r2SCAN predicts that B2 HfRu (space group Pm-3m) has a formation enthalpy of -0.9 eV atom⁻¹. Measurements on it find a formation enthalpy of -184 kJ/mol (by calorimetry).
r2SCAN+rVV10 gives hexagonal Sc₆ZnTe₂ (space group P6̄2m) a bulk modulus K of 76 GPa.
a search for hops corrected in HSE06 (with a learned potential, which alone relaxed some or all structures) predicts that trigonal AlGeO₃ (space group P3̄1m) has a copper interstitial migration energy along the most favorable pathway (HSE06) of 0.145 eV.
r2SCAN predicts that a (101̄1)-oriented rhombohedral Ca₃ZnMnO₆ surface (space group R3̄c) has a surface energy γ of 1.3 J/m².
r2SCAN gives CaZn11Ti24O60 (space group Imm2) a mass density of 3.72 g/cm³, a signed distance to the hull of all other phases (positive above) of 116 meV per atom and a cohesive energy of the solid of 5.98 eV atom⁻¹.
PBEsol gives trigonal Hf₃₆CuSn₁₈P₁₇ (space group P3̄m1) a shear modulus of elasticity of 37 GPa and a tensile modulus of 101 GPa.
r2SCAN predicts that AgIn2SbTe2 (space group I-4m2) has an electronic dielectric permittivity εel (r2SCAN meta-GGA) of 12.89.
r2SCAN predicts that orthorhombic CuGaSeS (space group I2₁2₁2₁) has a calculated Eg^dir of 0.91 eV. Experimentally, CuGaSeS (I-42d) has an optical gap of 1.92 eV (absorption).